DFT results

Q: What does PET-OMAD-S (machine-learned potential) give for a neutral gold-on-indium antisite (site 2 of 3) in Pd4AuIn3 in #123 (32-atom cell, from the pure elements)?
A: The ΔEf is 0.83 eV.

Task: estimate the GGA-PBEsol result for Mo2NiAl5 in #123.
Answer: unit cell dimension a 3.739 Å and cell parameter along the c axis 8.151 Å

Q: What does GGA-PBEsol give for Bi2CuO4 in #130 (remark: not the ground state; doubtful: the moment doesn't fit the electron count, so bands are partly filled on this k-mesh)?
A: The electronic DOS in a window of about ±0.4 eV centered on the Fermi energy is 0.167 states/eV per atom, the spin polarization near EF is 46.63 % and the largest single-site spin moment (m_max) is 0.530 μ_B.
Experimentally, it has an ordered moment of 0.93 μB (for Cu, 1.5 K, neutron powder diffraction).

Task: estimate the SevenNet-l3i5 (machine-learned potential) result for NiCuAl in #63 (remark: doubtful: it relaxed to a cell whose proportions differ from the given one's by over 8%; without LO-TO splitting).
Answer: maximum zone-center phonon frequency (no LO-TO splitting) 345 cm^-1

Task: estimate the HSE06 hybrid DFT result for the (010) surface of YInSe3 in P21/m (6.2 Å film).
Answer: ⟨dNN⟩ 2.616 Å, extent of the slab's atomic coordinates along the surface normal 4.733 Å and minimum interatomic distance 2.445 Å

Task: estimate the HSE06 hybrid DFT result for a neutral indium-on-tellurium antisite (next to 2 In, 1 La and 3 Sr) in Sr2LaInTe4 in #10 (32-atom cell) (remark: doubtful).
Answer: calculated max. energy gap near EF 0.394 eV

Task: estimate the GGA-PBEsol result for Ni6ZnGa8(0001) surface in #148 (9.7 Å film).
Answer: electronic DOS in a window of about ±0.2 eV centered on the Fermi energy 0.322 states/eV per atom

Task: estimate the DFT-LDA result for Ce2Fe12P7 in #174.
Answer: electronic DOS in a window of about ±0.4 eV centered on the Fermi energy 0.947 states/eV per atom

Task: estimate the HSE06 hybrid DFT result for Sc substituting for Mo in Ba2MoCrO6 in Fm-3m (1 in 4).
Answer: electronic DOS in a window of about ±0.4 eV centered on the Fermi energy 0.071 states/eV per atom, spin polarization near EF -99.21 %, net spin magnetisation per cell 11 μ_B and largest single-site spin moment (m_max) 2.557 μ_B

Q: What does GGA-PBEsol give for zirconium replacing hafnium in Hf2IrNi3Si4 in #115 (1 in 8)?
A: The electronic DOS in a window of about ±0.4 eV centered on the Fermi energy is 0.355 states/eV per atom.

Task: estimate the HSE06 hybrid DFT result for Ba3Sr3Bi2SbCl3 in Cm.
Answer: mean atomic volume 38.8 Å^3/atom

Q: What does SevenNet-l3i5 (machine-learned potential) give for Nb8Mn5Fe3 in #221?
A: The Voigt–Reuss–Hill shear modulus is 36.78 GPa, the Young's modulus E in the Hill approximation is 103.7 GPa, the elastic constant C11 is 246.7 GPa, the elastic constant C12 is 161.1 GPa, the elastic constant C44 is 33.24 GPa and the highest Gamma-point phonon wavenumber of the calculated cell is 253.5 cm^-1.

Q: What does r²SCAN+rVV10 give for a neutral cobalt-site vacancy in V2MoCo in #225 (32-atom cell, from the pure elements)?
A: The ΔEf is 3.37 eV.

Q: What does r²SCAN+D3(BJ)+SOC give for YbAl3 in Pm-3m?
A: The electronic DOS in a window of about ±0.2 eV centered on the Fermi energy is 1.931 states/eV per atom and the Fermi velocity averaged over the Fermi surface is 1.208 10⁵ m/s.

Q: What does HSE06 hybrid DFT give for the (11-20) surface of BaAuSn in P-6m2 (7.3 Å film)?
A: The WF is 3.44 eV.

Task: estimate the r2SCAN meta-GGA result for Cl substituting for O (site 3 of 4) in Ca3Mn2O7 in Cmc21 (1 in 28) (remark: not the ground state).
Answer: substitutional energy 3.13 eV

Q: What does GGA-PBEsol give for Sr substituting for Cs in Cs2PdF4 in P4/mmm (1 in 8)?
A: The calculated max. energy gap near EF is 1.546 eV and the calculated energy gap between occupied and unoccupied states is 0.000 eV.

Task: estimate the GGA-PBEsol result for Y2RhNiAl in #44.
Answer: θD from the mean sound velocity 294.4 K

Q: What does HISS give for rhombohedral SrUO4(11-20) surface (7.8 Å film)?
A: The ionisation energy is 6.12 eV.

Q: What does GGA-PBEsol give for FrLi2As in #59?
A: The mean atomic volume is 26.7 Å^3/atom.

Q: What does GGA-PBEsol give for TiRuFeGe(110) surface in #216 (10.4 Å film)?
A: The WF is 4.45 eV.

Task: estimate the HSE12s result for Ti2V2C3 in #12.
Answer: electronic DOS in a window of about ±0.2 eV centered on the Fermi energy 0.292 states/eV per atom

Q: What does PET-OMat-S (machine-learned potential) give for ordered PbSe0.5Te0.5 in #141?
A: The mean atomic volume is 32.8 Å^3/atom.

Task: estimate the r²SCAN+rVV10 result for W2SeTe3 in Cm.
Answer: mean atomic volume 24.5 Å^3/atom